Crystal; Symmetry; System; Method; Remark; Result; expt.
ScAl2B3N6; Cm, No. 8; neutral boron vacancy defect (VB) (site 2 of 3), 36-atom supercell; HSE06; doubtful; calculated largest gap near EF 2.174 eV; -
RbNaZnS2; C2/c; (100) surface, 10.1 Å film; PBEsol; -; calculated Eg^dir 1.624 eV; -
RaSr2S3; P-3m1, No. 164; neutral radium vacancy defect (VRa), 24-atom supercell; DSH; -; largest single-site spin moment (m_max) 0.283 μ_B; -
cubic BAs; -; -; PBEsol+U; -; "calculated largest gap near EF 1.080 eV; calculated energy gap between occupied and unoccupied states 1.080 eV"; band gap 1.82 eV (cubic (zinc blende), single crystal, 300 K, UV-visible absorption)
CsNa2As; Pmmn, No. 59; cadmium-for-sodium substitution (CdNa), 1 in every 16 substituted; r2SCAN; -; "lattice constant a 5.070 Å; unit-cell edge length c 7.670 Å; mean distance between the dopant and its 6 nearest neighbours 3.022 Å; ΔV_atom/V_atom -0.252 %"; -
Zr2Sb; I4/mmm, No. 139; (100) surface plane, slab thickness = 6.1 Å; HSE06; doubtful: it includes the strain energy of another functional's geometry; surface energy per unit area 1.65 J/m2; -
TiVGe; I4/mmm, No. 139; (001) surface plane, slab thickness = 6.9 Å; LDA; doubtful: it includes the strain energy of another functional's geometry; surface energy per unit area 1.74 J/m2; -
RbAgS3; C2/c; (001) surface, 14.0 Å film; HSE06; -; surface energy per unit area 0.08 J/m2; -
Y2ScZn; P4mm, No. 99; -; r2SCAN-L; -; calculated energy band gap 0.00 eV; -
tetragonal ZrO2; -; tungsten-for-zirconium substitution (WZr), 1 in every 8 substituted; rMGGAC; -; "total magnetic moment per cell 2 μ_B; largest single-site spin moment (m_max) 1.544 μ_B"; -
Al6BAs7; R3m, No. 160; neutral boron vacancy defect (VB), vs. pure elements, 56 atoms/cell; PET-OMat-S+D3(BJ) (machine-learned potential); -; defect formation enthalpy ΔHf 0.37 eV; -
Pt3NiAl5; P3m1, No. 156; (11-20) surface plane, slab thickness = 4.1 Å; PET-OMat-S (machine-learned potential); -; surface energy per unit area 1.24 J/m2; -